monoclinic DyScB2O6 (space group C2, monoclinic) was studied in r²SCAN, where its average volume per atom equals 11.2 A^3/atom.

orthorhombic ThMgTe3 (space group Cmcm, orthorhombic) was studied in r²SCAN, where its average volume per atom equals 30.8 A^3/atom.

hexagonal LuCsS2 (space group P6_3/mmc, hexagonal) was studied in r2SCAN+rVV10, where its average volume per atom equals 27.2 A^3/atom.

Within r²SCAN, monoclinic ZnNa6Ge2 (space group C2/m, monoclinic) is found to have an average volume per atom of 24.7 A^3/atom.

Within r²SCAN, orthorhombic FeHfC2 (space group Amm2, orthorhombic) is found to have an average volume per atom of 10.4 A^3/atom.

Within r2SCAN+rVV10, monoclinic Be2B3P7O24 (space group P2, monoclinic) is found to have an average volume per atom of 11.0 A^3/atom.

Within r²SCAN, trigonal Mg2CaSb2 (space group P-3m1, trigonal) is found to have an average volume per atom of 28.5 A^3/atom. Experiment gives Mg2CaSb2 (P-3m1) a volume of 28.51 Å³/atom (diffraction).

monoclinic Pt9Pd6OsP2 (space group C2/m, monoclinic) was studied in r²SCAN, where its average volume per atom equals 14.9 A^3/atom.

orthorhombic RhZr (space group Pnma, orthorhombic) was studied in r²SCAN, where its average volume per atom equals 18.1 A^3/atom. In experiments on it, the volume is 19.66 Å³/atom (diffraction).

Within r2SCAN+rVV10, tetragonal Ta2Si (space group I4/mcm, tetragonal) is found to have an average volume per atom of 15.9 A^3/atom.

Within vdW-DF-cx, rock-salt BaS is found to have an average volume per atom of 31.9 A^3/atom. In experiments on it, the volume is 32.58 Å³/atom (diffraction).

AlPS4 (space group I-4) was studied in optB86b-vdW, where its average volume per atom equals 22.1 A^3/atom. In experiments on AlPS4 (P222), the volume is 23.99 Å³/atom (diffraction).

tetragonal Cu2Sr3O6 (space group I4/mmm, tetragonal) was studied in r²SCAN, where its average volume per atom equals 13.3 A^3/atom.

Within r2SCAN+rVV10, triclinic YBr4O4Cl (space group P-1, triclinic) is found to have an average volume per atom of 21.4 A^3/atom.

Within HSE06, GaSiP (space group P21) is found to have an average volume per atom of 21.9 A^3/atom.

Within r²SCAN, K3InAl4Te8 (space group Cc) is found to have an average volume per atom of 35.7 A^3/atom.

Within r²SCAN, tetragonal ReThBN (space group P4/nmm, tetragonal) is found to have an average volume per atom of 14.0 A^3/atom.

double perovskite WZnCa2O6 was studied in r²SCAN, where its average volume per atom equals 11.7 A^3/atom.

cubic RhMgKF6 (space group F-43m, cubic) was studied in rev-vdW-DF2, where its average volume per atom equals 14.1 A^3/atom.

Within r²SCAN, PtGaAl (space group P4/nmm) is found to have an average volume per atom of 17.2 A^3/atom.

Within r²SCAN, hexagonal CdRbF3 (space group P6_3mc, hexagonal) is found to have an average volume per atom of 19.5 A^3/atom.

YCuCdP2 (space group P3m1) was studied in r²SCAN, where its average volume per atom equals 19.9 A^3/atom.

Ti2N2IBr (space group Pmm2) was studied in r2SCAN+D4, where its average volume per atom equals 19.7 A^3/atom.

triclinic RbSbCO3F2 (space group P1, triclinic) was studied in r²SCAN, where its average volume per atom equals 18.4 A^3/atom.

tetragonal CsSiPTe (space group I-4, tetragonal) was studied in r2SCAN+rVV10, where its average volume per atom equals 37.8 A^3/atom.

Within r²SCAN, PbTiF6 (space group R-3) is found to have an average volume per atom of 13.0 A^3/atom.

tetragonal SnHgAg2S4 (space group I-42m, tetragonal) was studied in r²SCAN, where its average volume per atom equals 24.7 A^3/atom.

SrAu2Al2 (space group I4/mmm) was studied in r²SCAN, where its average volume per atom equals 21.5 A^3/atom.

monoclinic PtSeS (space group P2/m, monoclinic) was studied in r2SCAN+rVV10, where its average volume per atom equals 20.1 A^3/atom.

Within r²SCAN, hexagonal GaMgYb (space group P-62m, hexagonal) is found to have an average volume per atom of 22.9 A^3/atom.

trigonal CuLu2AgSe4 (space group P3m1, trigonal) was studied in HSE06, where its average volume per atom equals 24.3 A^3/atom.

rhombohedral ZrSiS (space group R-3m, rhombohedral) was studied in r²SCAN, where its average volume per atom equals 20.9 A^3/atom. In experiments on ZrSiS (P4/nmm), the volume is 16.95 Å³/atom (diffraction).